Ti3V2Ge3 (titanium vanadium germanide) in P63/mcm by r2SCAN -> average volume per atom 15.1 Å^3/atom
Mg2Si2SbP3 in C2 by r2SCAN -> average volume per atom 22.8 Å^3/atom
La3RhSe2 (lanthanum rhodium selenide) in C2/m by r2SCAN -> average volume per atom 28.5 Å^3/atom
Ca-Ag-Ga compound Ca3Ag4Ga4 in Immm, without spin polarization by r2SCAN -> average volume per atom 21.4 Å^3/atom
CoAsS in P213 by r2SCAN -> average volume per atom 14.3 Å^3/atom; vs observed: CoAsS (Pca21): volume = 14.51 Å³/atom (diffraction)
HfSi2O6 in C2/c by HSE06 -> average volume per atom 12.8 Å^3/atom
In5P3Te3 in Pc by r2SCAN -> average volume per atom 30.4 Å^3/atom
AuGeTe in P-3m1 by r2SCAN+D4 -> average volume per atom 24.7 Å^3/atom
PbBi2S4 (lead bismuth sulfide) in Pnma by r2SCAN+rVV10 -> average volume per atom 25.0 Å^3/atom; vs observed: volume = 24.86 Å³/atom (diffraction)
CaZrGeO5 in P-1 by r2SCAN -> average volume per atom 13.3 Å^3/atom
Mn3Pt34O40 in I4/mmm by r2SCAN+U -> average volume per atom 12.8 Å^3/atom
Nd-Pt compound Nd7Pt3 in P63mc by r2SCAN -> average volume per atom 29.0 Å^3/atom
KGdCuO3 (potassium gadolinium copper oxide) in C2/m by r2SCAN+U -> average volume per atom 14.4 Å^3/atom
KSb in P21/c by r2SCAN -> average volume per atom 38.6 Å^3/atom; vs observed: volume = 37.39 Å³/atom (diffraction)
Mo-Ni compound MoNi8 in I4/mmm by r2SCAN+rVV10 -> average volume per atom 10.8 Å^3/atom
Sr2PtAs2 (strontium platinum arsenide) in Immm by r2SCAN -> average volume per atom 24.9 Å^3/atom